First-principles data

Hf3VS8 (P2/m) by PBE+D3(BJ) -> mean atomic volume 20.4 Å³/atom
GaAlAsSb (P3m1) by DFT-PBEsol -> mean atomic volume 25.7 Å³/atom
NbMn2Al (Fm-3m, #225) by DFT-PBE -> mean atomic volume 13.5 Å³/atom
Ti2WFe9 (R3m) by DFT-PBE -> mean atomic volume 12.4 Å³/atom
titanium trisulphide (P21/m, #11), (001)-plane biaxial strain: +0.75% by PBE+D3(BJ) -> mean atomic volume 18.0 Å³/atom [measured: unstrained TiS3 (P21/m): volume 18.12 Å³/atom (293 K, diffraction)]
Sr2ZrSnO6 (P4/m, #83), (110)-plane biaxial strain: +1% by PET-OMat-S (machine-learned potential) -> mean atomic volume 14.2 Å³/atom
In3AsSb2 (I4/mmm), -3% biaxial strain in the (001) plane by DFT-PBE -> mean atomic volume 26.2 Å³/atom
LiMnC2O6 (R-3, #148) by PBE+U -> mean atomic volume 9.9 Å³/atom
ZnS (P63mc), +1.6% biaxial strain in the (0001) plane by DFT-PBEsol -> mean atomic volume 19.6 Å³/atom [measured: unstrained ZnS (16-layer polytype, P63mc): volume 19.78 Å³/atom (diffraction)]
bismuth(III) chloride (Pm-3m, #221), (001)-plane biaxial strain: -2% by PET-MAD-S 1.6 (machine-learned potential) -> mean atomic volume 38.0 Å³/atom [measured: unstrained BiCl3 (Pna21): volume 27.58 Å³/atom (diffraction)]
BiCu3S3 (R-3, #148), (0001)-plane biaxial strain: -1.6% by DFT-PBEsol -> mean atomic volume 17.7 Å³/atom [measured: unstrained BiCu3S3 (P212121): volume 19.26 Å³/atom (diffraction)]
nitratine (NaNO3) (R-3c), -2% biaxial strain in the (0001) plane by PET-MAD-S 1.6 (machine-learned potential) -> mean atomic volume 12.0 Å³/atom [measured: unstrained NaNO3 (R-3c): volume 12.50 Å³/atom (diffraction)]
hexagonal-diamond germanium (P63/mmc, #194) by DFT-PBE -> mean atomic volume 24.0 Å³/atom [measured: Ge (Fd-3m): volume 22.64 Å³/atom (298 K, diffraction)]
InGaPAs (Pmm2, #25), +2.4% strain applied along the [010] axis by AM05 -> mean atomic volume 24.7 Å³/atom
HfGeN2 (P4/mmm) by MACE-MPA-0 (machine-learned potential) -> mean atomic volume 11.9 Å³/atom
Pb3Zr2TiO9 (Cm, #8), +2.25% strain applied along the [001] axis by DFT-PBE -> mean atomic volume 14.4 Å³/atom
Na2MnNiO4 (I-4m2), -0.8% biaxial strain in the (100) plane by DFT-PBEsol -> mean atomic volume 9.7 Å³/atom
Zr2TaMoC4 (C2/m) by DFT-r2SCAN -> mean atomic volume 11.8 Å³/atom
KSrZrBiO6 (F-43m, #216) by SevenNet-0 (machine-learned potential) -> mean atomic volume 14.9 Å³/atom
tetragonal barium titanium oxide (P4mm, #99) by DFT-PBEsol -> mean atomic volume 12.8 Å³/atom [measured: volume 12.86 Å³/atom (diffraction)]
TiNbAl6 (Cmmm, #65) by SCAN -> mean atomic volume 15.7 Å³/atom
sodium metagermanate (Cmc21, #36), (001)-plane biaxial strain: +2.25% by DFT-PBEsol -> mean atomic volume 14.4 Å³/atom [measured: unstrained Na2GeO3 (Cmc21): volume 13.83 Å³/atom (diffraction)]
Ba2ZrSnO6 (P4/mmm, #123), P = 10 GPa by rigid-ion Morse (force field) -> mean atomic volume 13.7 Å³/atom
Mg3SSeTe (P3m1) by DFT-PBE -> mean atomic volume 27.9 Å³/atom